First-principles data

Ca4Ir3 (space group I-43d) was studied in r2SCAN, where its heat of formation equals 0.0 eV per atom. Co2Te2BrCl (space group #25) was studied in r²SCAN+rVV10, where its heat of formation equals -0.4 eV per atom. MgLi2Cl4 (space group #227) was studied in r²SCAN+rVV10, where its heat of formation equals -2.1 eV per atom. IrRbO3 (space group #194) was studied in r2SCAN, where its heat of formation equals -1.1 eV per atom. Within r²SCAN+rVV10, BaGa (space group Cmcm) is found to have a heat of formation of -0.5 eV per atom. Within r2SCAN, CoP (cobalt monophosphide) (space group #62) is found to have a heat of formation of -0.5 eV per atom. Experimentally, CoP (Pnma) has a formation enthalpy of -125.5 kJ/mol (rhomb, 298 K). Within r²SCANh, Ca2Sn2OsO24S5 (space group #1) is found to have a heat of formation of -1.7 eV per atom. Within r²SCAN+rVV10, Be(BH4)F (space group Cmc21) is found to have a heat of formation of -0.8 eV per atom. Co2B (dicobalt boride) (space group #140) was studied in r2SCAN, where its heat of formation equals -0.2 eV per atom. BiIn3Te4 (space group Pm-3m) was studied in r²SCAN+rVV10, where its heat of formation equals -0.3 eV per atom. AuNa3Te2Br12 (space group #2) was studied in r²SCAN+rVV10, where its heat of formation equals -0.8 eV per atom. Within r²SCAN+rVV10, Rb2GdYO4 (space group P2/m) is found to have a heat of formation of -3.0 eV per atom. Within r2SCAN, HfNiB2 (space group Cmcm) is found to have a heat of formation of -0.8 eV per atom. Bi2Hf35Sn11O96 (space group P2) was studied in r2SCAN, where its heat of formation equals -3.2 eV per atom. Hg2CdTeSeS (space group Cc) was studied in r²SCAN+rVV10, where its heat of formation equals -0.4 eV per atom. Zr4Sb3 (space group #220) was studied in r²SCAN+rVV10, where its heat of formation equals -0.8 eV per atom. HgPdO2 (space group C2/m) was studied in r²SCAN+rVV10, where its heat of formation equals -0.5 eV per atom. Within r2SCAN, MgZnSi2N4 (space group Pc) is found to have a heat of formation of -1.2 eV per atom. BiAgNb6 (space group #200) was studied in r2SCAN, where its heat of formation equals 0.1 eV per atom. Within r2SCAN, Na8UO6 (space group R-3) is found to have a heat of formation of -1.9 eV per atom. SnIn2Rh2 (space group #156) was studied in PBEsol, where its heat of formation equals -0.4 eV per atom. MoLiN2 (space group #194) was studied in r2SCAN, where its heat of formation equals -0.7 eV per atom. In experiments on MoLiN2 (R3), the formation enthalpy is -390 kJ/mol (high-temperature calorimetry). Within r²SCAN+rVV10, In5Zn3LiTe2Se9 (space group #5) is found to have a heat of formation of -0.7 eV per atom. Al7Pd16La6 (space group #225) was studied in r2SCAN, where its heat of formation equals -0.9 eV per atom. CsK7Si8 (space group P23) was studied in r²SCAN+rVV10, where its heat of formation equals -0.1 eV per atom. RaCO3 (radium carbonate) (space group #57) was studied in r²SCAN+rVV10, where its heat of formation equals -2.4 eV per atom. Within r²SCAN+rVV10, CuPt2 (space group #62) is found to have a heat of formation of -0.1 eV per atom. Within HSE06+D3, Ca4Cd5O9HF (space group #164) is found to have a heat of formation of -2.1 eV per atom. Ca4Mg49Al6 (space group P321) was studied in r2SCAN, where its heat of formation equals 0.0 eV per atom. La3B3N (space group #2) was studied in r2SCAN, where its heat of formation equals -0.7 eV per atom. Within r2SCAN, Th3Sr2Ge3C (space group #193) is found to have a heat of formation of -0.7 eV per atom. Within r2SCAN, Ni2GaAl (space group Fm-3m) is found to have a heat of formation of -0.5 eV per atom.